We ran GGA-PBEsol on Ge1 La2 O6 Pt1 (No. 148) and found that its ΔHf is -2.2 eV/atom.
When Al1 Ir1 Ru1 Ti1 (No. 99) is calculated with GGA-PBE, the ΔHf is -0.9 eV/atom.
We ran PW91 on ordered TiPtS0.5Se3.5 (No. 156) (remark: doubtful: it includes the strain energy of another functional's geometry) and found that its ΔHf is -0.7 eV/atom.
When ordered Sr0.5Ca0.5HfO3 (No. 225) is calculated with GGA-PBEsol, the ΔHf is -3.4 eV/atom.
When Al1 Ga1 In1 Sb3 (No. 156) is calculated with GGA-PBE, the ΔHf is -0.1 eV/atom.
We ran PBE+U on LiNi6O6F (I4/mmm) and found that its ΔHf is -1.5 eV/atom.
We ran LAK on B2 Ga2 In1 P5 (No. 119) and found that its ΔHf is -0.2 eV/atom.
When K1 Na1 Se1 (No. 129) is calculated with PET-MAD-S 1.6+D3(BJ) (machine-learned potential), the ΔHf is -1.3 eV/atom.
We ran r²SCAN on tetradymite-type Bi2SeTe2 (R-3m) (remark: doubtful: it includes the strain energy of another functional's geometry) and found that its ΔHf is -0.3 eV/atom. In the lab, Bi2SeTe2 (R-3m) shows a formation enthalpy of -101.6 kJ/mol, or -0.2106 eV/atom (powder, 298 K, EMF of concentration cells).
When Fe2 Pt1 Ru1 (No. 123) is calculated with GGA-PBE (remark: not the ground state), the ΔHf is 0.1 eV/atom.
When ordered Cs0.5Na0.5PbBr3 (No. 123) is calculated with GGA-PBEsol, the ΔHf is -1.2 eV/atom.
When Lu1 Ru3 Si2 (No. 191) is calculated with GGA-PBEsol, the ΔHf is -0.6 eV/atom.
We ran GGA-PBE on a sheet of TaRhTe4 and found that its ΔHf is -0.4 eV/atom.
When Fe2PBr (P4mm) (spins ferromagnetic) is calculated with DFT-LDA (remark: doubtful: it includes the strain energy of another functional's geometry), the ΔHf is -0.1 eV/atom.
When ordered In0.5Al0.5As0.25Sb0.75 (No. 44) is calculated with rSCAN (remark: doubtful: it includes the strain energy of another functional's geometry), the ΔHf is 0.0 eV/atom.
We ran PW91 on Nb1 O8 W2 (No. 65) and found that its ΔHf is -2.3 eV/atom.